DFT results

We ran BLYP on tetragonal Bi2ZnMgLi2 in #115 and found that its B_0 is 27 GPa.
We ran DFT (PBEsol) on YBO2S in Cmc21 and found that its Debye temperature from elastic wave velocities is 317.4 K.
We ran HSE06 hybrid DFT on tetragonal zircon VBiO4 and found that its formation enthalpy is -2.02 eV/atom.
We ran SevenNet-0 (machine-learned potential) on hexagonal InCo5 in #189 and found that its polycrystalline shear modulus in the Voigt-Reuss-Hill approximation is 40.89 GPa, its Hill Young's modulus E_H is 109.5 GPa, its single-crystal elastic constant C11 is 128.4 GPa, its single-crystal elastic constant C12 is 74.45 GPa, its single-crystal elastic constant C13 is 108.9 GPa and its single-crystal elastic constant C33 is 280.7 GPa.
We ran r2SCAN meta-GGA on Mg3NiPd2 in P4/mmm and found that its density of electronic states g(E) within roughly 0.4 eV on either side of the Fermi level is 0.360 states/eV per atom and its frequency of the highest optical mode at Γ in the computed cell is 317.6 cm^-1.
We ran PET-MAD-S 1.6 (machine-learned potential) on cubic MoMgSrCaO6 in #216 and found that its atomic volume is 12.0 Å³/atom.
We ran HSE06 hybrid DFT on hexagonal VRbBr3 in #194 (remark: not the ground state) and found that its calculated band gap is 3.26 eV.
We ran DFT (PBEsol) on orthorhombic MoTaSi in #46 and found that its minimum optical phonon frequency ω_min at the Γ point (imaginary modes negative) is 123.6 cm^-1, its EPC constant λ is 0.706 and its 300 K electron mean free path is 2.532 nm.
We ran r2SCAN meta-GGA on cubic GaCd3Au4Mg4 in #215 and found that its volumetric mass density is 8.258 g cm⁻³, its avg. NN distance r_NN is 2.724 Å, its unit-cell parameter a is 6.381 Å and its mean bond length between the Cd site and its 4 nearest neighbours is 2.805 Å.
We ran WC on triclinic AlAgGeSeS3 in #1 (remark: doubtful) and found that its directionally averaged hole effective mass (harmonic mean) is 1.628 m0.
We ran HSE06 hybrid DFT on CoIn in Pm-3m and found that its density of electronic states g(E) within roughly 0.2 eV on either side of the Fermi level is 0.519 states/eV per atom, its spin polarisation near the Fermi level is -53.47 % and its largest atomic spin magnetic moment is 1.855 μB.
We ran HSE06 hybrid DFT on ST12 Ge (biaxially strained by +1.5% in the (001) plane) and found that its calculated band gap is 0.79 eV.
When hexagonal AlTe in #194 is calculated with r2SCAN+D3(BJ), the density of electronic states g(E) within roughly 0.2 eV on either side of the Fermi level is 0.256 states/eV per atom, the average Fermi velocity is 9.630 10⁵ m/s and the energy per atom referenced to the R3m structure is 243.8 meV per atom.
When InSn in P4/mmm (+2% uniaxial strain along [100]) is calculated with r2SCAN+SOC (remark: doubtful: the k-mesh, or the interpolation on it, may be too coarse), the atomic volume is 27.1 Å³/atom.
When α-VIr in Cmmm (-2.4% uniaxial strain along [010]) is calculated with SG4, the atomic volume is 13.3 Å³/atom. Experimentally, unstrained VIr (Cmmm) has a volume of 13.67 Å³/atom (diffraction).
When tetragonal Al4Ga3Ca in #123 is calculated with DFT-LDA, the formation enthalpy is -0.17 eV/atom.
When tetragonal AlNi7 in #139 is calculated with DFT (PBEsol), the formation enthalpy is -0.21 eV/atom.
When powellite (MoCaO4) is calculated with DD-RSH-CAM, the calculated band gap is 6.47 eV. Experimentally, it has a band gap of 4.5 eV (tetragonal scheelite, single crystal, optical absorption).
We ran HSE06 hybrid DFT on trigonal CdMgSTe in #156 ([0001] axis strained by +1%, remaining dimensions unchanged) and found that its calculated lowest direct band-gap energy E_dir is 1.509 eV, its strain energy E_s is 0.715 meV per atom and its tension-positive uniaxial stress is 0.785 GPa.
When Bi4SeTe5 in C2/m is calculated with HSE06 hybrid DFT, the calculated lowest direct band-gap energy E_dir is 0.395 eV.
We ran r2SCAN+D3(BJ) on triclinic SbSe2S3F in #1 (same cell size and shape as AsSe2S3F) and found that its calculated lowest direct band-gap energy E_dir is 0.953 eV.
We ran r2SCAN meta-GGA on tetragonal TlLi2I3 in #115 (at 4 GPa) and found that its minimum optical phonon frequency ω_min at the Γ point (imaginary modes negative) is 24.30 cm^-1, its ⟨ε_∞⟩ is 4.442, its directionally averaged long-wavelength refractive index is 2.108 and its optical birefringence (extraordinary minus ordinary) is -0.083.
When InAl2NAs2 in Imm2 is calculated with SOGGA, the density of electronic states g(E) within roughly 0.2 eV on either side of the Fermi level is 0.016 states/eV per atom.
We ran r2SCAN meta-GGA on triclinic Bi3Ga3Te4Se2 in #2 and found that its average distance from Se to its 6 nearest neighbors is 3.025 Å.
We ran DFT (PBEsol) on tetragonal VRb2F4 in #139 and found that its largest atomic spin magnetic moment is 2.320 μB.
When hexagonal CaH2 (starting from the Cmcm structure) is calculated with TPSS, the formation enthalpy is -0.61 eV/atom. Experimentally, CaH2 (Pnma) has a formation enthalpy of -186.2 kJ/mol (298 K).
When tetragonal Au3V in #129 is calculated with HSE06 hybrid DFT, the calculated band gap is 0.00 eV.
We ran PET-OMat-S (machine-learned potential) on cubic Co3Mn in #221 and found that its minimum optical phonon frequency ω_min at the Γ point (imaginary modes negative) is 223.1 cm^-1.
When rhombohedral Ca2STe in #166 is calculated with LAK, the calculated lowest direct band-gap energy E_dir is 2.814 eV.
When trigonal Al3GaAsSb3 in #156 (+2.4% uniaxial deformation along [0001]) is calculated with HSE06 hybrid DFT, the atomic volume is 28.2 Å³/atom.
When tetragonal Ga2In in #139 (same cell size and shape as InSn2) is calculated with AM05 (remark: doubtful: it relaxed to a cell whose proportions differ from the given one's by over 8%), the density of electronic states g(E) within roughly 0.2 eV on either side of the Fermi level is 0.544 states/eV per atom and the average Fermi velocity is 8.598 10⁵ m/s.
When tetragonal GeS2 in #122 is calculated with optB88-vdW (remark: doubtful: it includes the strain energy of another functional's geometry), the formation enthalpy is -0.43 eV/atom. Experiment gives GeS2 (phase not stated) a formation enthalpy of -125.4 kJ/mol (298 K).